Calculated properties

DFT (r2SCAN) gives one N atom replacing one O atom in amorphous In-Zn oxide (In:Zn atomic ratio 1:3) (charge 0, with N bonded to Zn at 1.94 Å, Zn at 1.95 Å, Zn at 2.00 Å, In at 2.17 Å) (remark: a learned potential made the glass) a q<sub>Bader</sub> of that N of -1.26 e.

RPBE//r2SCAN+rVV10 predicts that the reaction Zr* + 4 F* + Zn(C2H5)2(g) → Zr vacancy + ZrF3(C2H5)(g) + ZnF(C2H5)(g) at a top Zr atom (originally bonded to 6 F) on β-ZrF4(100) (1.54 nm² cell) (remark: r2SCAN+rVV10 missed its lab check on which materials etch) has an overall energy of reaction per atom etched of 1.79 eV.

r2SCAN ΔSCF on r2SCAN+rVV10 geometries gives a Zn atom (bonded to 2 C, and to O and Al of the surface) of intact adsorbed ZnEt2 on clean (0001)-oriented α-Al<sub>2</sub>O<sub>3</sub> surface (coverage 0.73 per nm²) (remark: its lab check passed, but had no case like this; its calibration, in a metal, may not carry over; at best metastable, as a reacted form is lower) a BE(Zn 2p3/2) relative to E<sub>vac</sub> of the surface prior to adsorption (single-line experimental calibration) of 1027.72 eV.

RPBE//r2SCAN+rVV10 predicts that the reaction GeH2* → Ge* + H2(g) (elimination from an adsorbed fragment; the group's H leaves with one of its own H atoms) bridging the two atoms of one dimer (Ge and Ge) on Ge monolayer on Si(001)-(2×1), bare except at the reaction site (2.36 nm² cell) (remark: not checked against measurements; the surface rearranged as it relaxed) has a reaction barrier of 0.95 eV and a reverse activation energy from the adsorbed products of 0.68 eV.

r2SCAN+rVV10 gives an AbA BcB-stacked MoSe<sub>2</sub> bilayer at 0° twist (at +1% biaxial strain, sites lettered from the bottom, anions in capitals) (remark: not checked against measurements) an areal density of electrons transferred from the bottom to the top layer of 1.59 ×10¹² cm⁻².

LAK on r2SCAN geometries predicts that an In atom (neighbours O at 2.18, 2.28, 2.34, 2.39, 2.40 and 2.46 Å; H at 1.90 Å; nearest metal Ga at 3.04 Å; 1.9 Å from the defect) at interstitial H (charge -1; as H on metal; nearest metals In at 1.9 Å, In at 2.0 Å, Zn at 3.1 Å, Zn at 3.2 Å and In at 3.3 Å) in amorphous mixed oxide of indium, gallium and zinc in the atomic proportions 2:1:2 (remark: such values missed their lab check, which had only other elements; a learned potential made the glass; the structure isn't a minimum in HSE06; usually not the lowest form at this charge) has a ¹¹⁵In quadrupolar coupling constant C_Q of 156 MHz and an asymmetry η<sub>Q</sub> of the quadrupole coupling tensor of 0.67.

DFT (r2SCAN) predicts that an In atom (neighbours O at 2.08, 2.14, 2.15, 2.22, 2.24 and 2.30 Å; nearest metal Zn at 2.92 Å; 4.73 Å from the defect) at an O vacancy (charge +1; the missing O was bonded to 1 Ga and 2 Zn; nearest metals Ga at 1.8 Å, Zn at 2.1 Å, Zn at 2.1 Å, Zn at 3.2 Å and Zn at 3.5 Å) in amorphous InGaZnO<sub>4</sub> cooled from the melt at 3 K/ps (remark: not checked against measurements; a learned potential made the glass; this method's Ga and In couplings were 30 to 70% too small in two measured radicals; the isotropic part lacks core polarization; this form is never the stable one in HSE06) has an isotropic ¹¹⁵In HFCC of 89.8 MHz, an A<sub>min</sub>(¹¹⁵In) (hyperfine principal value of smallest magnitude) of 88.8 MHz, a principal hyperfine parameter A<sub>ii</sub> of ¹¹⁵In (second largest in magnitude) of 89.4 MHz and a principal value of A(¹¹⁵In) with the largest magnitude of 91.2 MHz.

r2SCAN+rVV10 predicts that V_Se + V_Se (adjacent, same plane) in freestanding 1L GaSe (remark: such values missed their lab check) has an ε(0/1−) − E<sub>v</sub> of 1.41 eV, an E<sub>c</sub> − ε(0/1−) of 1.18 eV, a charge-state transition energy E(0/-1) on the absolute vacuum scale of -4.67 eV, an ε(1−/2−) − E<sub>v</sub> of 2.35 eV, an E<sub>c</sub> − ε(1−/2−) of 0.24 eV and a charge-state transition energy E(-1/-2) on the absolute vacuum scale of -3.73 eV.

rev-vdW-DF2//r2SCAN+rVV10 gives the reaction O-H* + BuCN → O-(BuCN·H)* (BuCN = pentanenitrile) on methylated amorphous SiO<sub>2</sub> with 2.8 Si-CH<sub>3</sub>/nm² and 1.4 OH/nm² (model of SiOCH) (1.45 nm² cell) (remark: not checked against measurements; one patch of a glass that a learned potential made; the slab may have a lower form) a ΔE, separated reactants → adsorbed products, annealed surface of -0.66 eV.

LAK on r2SCAN geometries predicts that SnO2 (P42/mnm) with W on 6.25% of the Sn sites (1.7×10²¹ cm⁻³) (periodic array of neutral dopants, at the undoped r2SCAN lattice, no spin-orbit coupling) (remark: not checked against measurements; dopant states pin the Fermi level, so the carrier count is an estimate) has a calculated mean energy of the majority-spin W d level in the gap (above the valence band edge) of 1.97 eV, a calculated bottom of the majority-spin W d level in the gap (above the valence band edge) of 1.86 eV, a calculated top of the majority-spin W d level in the gap (above the valence band edge) of 2.03 eV, a filling of the majority-spin W d level in the gap of 100 % and a share on W of the majority-spin W d level in the gap of 73 %.

RPBE//rev-vdW-DF2 predicts that CHCHCCHCHCHC adsorbed on the Pt(111) surface (remark: the same calculation in rev-vdW-DF2 missed its lab check) has a reaction energy of formation from gaseous CH<sub>4</sub> and gaseous H<sub>2</sub> of 9.57 eV.

DFT (r2SCAN) predicts that tetragonal Nb5 Te4 in No. 87 has an a-axis lattice constant of 10.367 angstrom and a unit-cell edge length c of 3.722 angstrom. As measured, it has a = 10.231, c = 3.719 Å (diffraction).